HSE06 hybrid DFT run on Sn₂SiGe₂ (C2/m), (110)-oriented surface, 9.7 Å film (remark: doubtful: it includes the strain energy of another functional's geometry) finished: surface energy per unit area = 0.51 J m-2
DFT (PBEsol) run on Fe4Co2PtNi9 (Pmmm), Ga substituting for Ni (site 2 of 5), 5.56% Ga finished: density of electronic states g(E) within roughly 0.4 eV on either side of the Fermi level = 0.862 states/eV per atom, degree of spin polarisation around EF = -52.70 %, total spin moment per cell = 39.81 μ_B, maximum atom-resolved spin moment = 2.896 μ_B
DFT (PBEsol) run on intermetallic Mn₂Au₃ (Fmmm), V(Au)⁰ (10-fold site), 30-atom cell, Mn-rich finished: formation energy E_f = 1.76 eV
MACE-MPA-0 (machine-learned potential) run on ZnTeO₃ (Pnma) finished: atomic volume = 12.6 Å^3/atom [expt.: ZnTeO3 (Pbca): volume = 14.46 Å³/atom (diffraction)]
DFT (PBEsol) run on HfCrSi (hafnium chromium silicide) (Pnma), Ta(Hf), 1 in 8 finished: density of electronic states g(E) within roughly 0.4 eV on either side of the Fermi level = 0.743 states/eV per atom
HSE06 hybrid DFT run on BaRhPdSb₂ (barium rhodium palladium antimonide) (P4/nmm), (100)-oriented surface, 4.7 Å film finished: work function Φ = 3.40 eV
HSE06 hybrid DFT run on CaZrO3 (Cmcm), (010) surface, 20.7 Å film finished: calculated energy gap = 2.67 eV
r2SCAN meta-GGA run on CaFe₂Si₂ (calcium iron silicide) (I4/mmm), Al(Si), 1 in 10 finished: lattice constant a = 3.846 Å, cell parameter along the c axis = 10.62 Å, ⟨d⟩ from the doped site to its 4 NNs = 2.437 Å, volumetric strain based on volume per atom = 0.703 %
r2SCAN meta-GGA run on intermetallic Nb₄W₅ (I4/mmm), (100)-oriented surface, 14.4 Å film finished: surface energy per unit area = 3.78 J m-2
DFT (PBEsol) run on intermetallic CrCoAl₅ (P4/mmm), V(Al)⁰ (11-fold site), 28-atom cell finished: density of electronic states g(E) within roughly 0.4 eV on either side of the Fermi level = 0.542 states/eV per atom, degree of spin polarisation around EF = 14.08 %, total spin moment per cell = 10.08 μ_B, maximum atom-resolved spin moment = 2.574 μ_B
HSE06 hybrid DFT run on intermetallic Mg₂LaZn₂Sn₂, film, in (112̄0) orientation,, about 9 Å thick (on the ordered crystal's own axes) finished: density of electronic states g(E) within roughly 0.2 eV on either side of the Fermi level = 0.322 states/eV per atom
r2SCAN+D3(BJ) run on Na₂TlPO₄ (I4̄2m), (100)-oriented surface, 8.4 Å film finished: calculated energy gap = 2.57 eV